Computed values

Q: What does TASK give for Sn5SSe4 in C2/m, monoclinic (pressure: 6 GPa)?
A: The calculated band gap Eg is 0.00 eV.

Q: What does DFT (r2SCAN) give for GeZr3SnO10 in R3m?
A: The atomic volume is 10.6 Å3/atom.

Task: estimate the RS-DDH result for Sn2HfPbO6 in P4mm, tetragonal.
Answer: calculated minimum vertical band gap 3.497 eV

Task: estimate the hybrid DFT (HSE06) result for TiNbRu2Co2 in Imm2, orthorhombic (biaxially strained by +2.25% in the (010) plane, cell otherwise fixed).
Answer: mean density of states in a window of roughly ±0.2 eV centred on EF 0.859 states/eV per atom, strain energy 22.01 meV atom⁻¹ and half-trace of the in-plane stress tensor (compression negative) 10.76 GPa

Task: estimate the vdW-DF-cx result for AgF2 in Immm (+4.5% biaxial strain in the (010) plane, other dimensions held).
Answer: mean density of states in a window of roughly ±0.2 eV centred on EF 0.817 states/eV per atom, mean Fermi velocity ⟨vF⟩ 1.615 10⁵ m/s, strain energy 28.03 meV atom⁻¹ and half-trace of the in-plane stress tensor (compression negative) 6.531 GPa

Q: What does PET-OMAD-S (machine-learned potential) give for Na2Sb2SeS3 in R-3m, rhombohedral (remark: doubtful: the cell's symmetry or starting geometry may have kept it from a lower structure)?
A: The energy difference ΔE with respect to the Pm ordered configuration is 4.284 meV atom⁻¹.

Task: estimate the PET-OMat-S (machine-learned potential) result for FePdSe4 in R-3, rhombohedral.
Answer: G_VRH 46.35 GPa, isotropic Young's modulus in the Voigt–Reuss–Hill (VRH) scheme 119.9 GPa, Γ-point frequency of the computational cell's topmost phonon branch 256.7 cm⁻¹, energy difference ΔE with respect to the P21/c ordered configuration 12.27 meV atom⁻¹, Poisson's ratio from the Hill-averaged bulk and shear moduli 0.293 and polycrystalline P-wave velocity 4.676 km s⁻¹

Q: What does PBE0 give for Sr2RhH5 in I4mm?
A: The calculated minimum vertical band gap is 1.903 eV.

Task: estimate the DFT (r2SCAN) result for Ta2NbW2V4 in C2/m, monoclinic.
Answer: atomic volume 15.5 Å3/atom

Q: What does DFT (r2SCAN) give for Rb3TaTe4 in I-43m, cubic (biaxial ε∥ = +3.6%, (001) plane)?
A: The atomic volume is 46.4 Å3/atom.

Q: What does DFT (LDA) give for Ga4Al3As7 in C2 (C2 order with 48% unlike pairs)?
A: The ΔEf is -0.40 eV per atom.

Task: estimate the DFT (r2SCAN) result for Ni3Cu2Ga in Cmmm, orthorhombic.
Answer: atomic volume 11.2 Å3/atom

Q: What does r²SCAN+D3(BJ) give for BaIn2O4 in I4/mmm?
A: The mh* (harmonic average over directions) is 1.473 m_0, the G_VRH is 51.62 GPa, the isotropic Young's modulus in the Voigt–Reuss–Hill (VRH) scheme is 135.2 GPa, the c11 is 194.4 GPa and the c12 is 43.67 GPa.

Q: What does PET-OMat-S (machine-learned potential) give for NiZnAs in P4/nmm, tetragonal?
A: The bulk elastic modulus is 103 GPa.

Q: What does MVS give for In4NPAs2 in P3m1, trigonal (pressure: 1 GPa)?
A: The mean density of states in a window of roughly ±0.2 eV centred on EF is 0.042 states/eV per atom.

Q: What does DFT-PBEsol give for MoFeIrGe in R3m, rhombohedral?
A: The unit-cell parameter a is 4.244 angstrom, the unit-cell parameter c is 10.40 angstrom, the D_calc is 12.79 g/cm^3 and the ⟨dNN⟩ is 2.589 angstrom.

Q: What does optPBE-vdW give for YCoZn4 in F-43m, cubic (pressure: 5 GPa)?
A: The atomic volume is 15.1 Å3/atom.

Q: What does hybrid DFT (HSE06) give for Sr2Cu2ZrSe5 in C2/m, monoclinic (uniaxially strained by -1.5% along [010])?
A: The calculated band gap Eg is 0.60 eV.

Q: What does BLYP give for Mg3TaAu4 in P4/mmm, tetragonal (cell parameters taken from Mg3HfAu4)?
A: The mean density of states in a window of roughly ±0.2 eV centred on EF is 0.496 states/eV per atom.

Task: estimate the DD-r²SCANH result for CaF2 in Fm-3m (-1% uniaxial strain along [111]).
Answer: calculated minimum vertical band gap 12.99 eV
Experimentally, unstrained CaF2 (Fm-3m) has a smallest direct gap of 12.1 eV (far-UV reflectance).

Q: What does hybrid DFT (HSE06) give for Cu3BiSe4 in P-43m, cubic (remark: doubtful: it includes the strain energy of another functional's geometry)?
A: The ΔEf is -0.23 eV per atom.

Task: estimate the hybrid DFT (HSE06) result for Gd2CN2O2 in P-3m1, trigonal (biaxially strained by +1.6% in the (0001) plane, cell otherwise fixed).
Answer: maximum spin magnetic moment on a single atom 6.847 Bohr magnetons

Q: What does DFT (r2SCAN) give for Y2GaAlN4 in C2/m, monoclinic (cell parameters taken from Y2ScAlN4)?
A: The calculated minimum vertical band gap is 2.087 eV.

Q: What does DFT-PBEsol give for a 2D sheet of WMoS3Se (ΔL/L0 = +2% along the in-plane direction orthogonal to a shortest lattice vector, other dimensions clamped) (remark: doubtful)?
A: The electron affinity χ is 4.32 eV.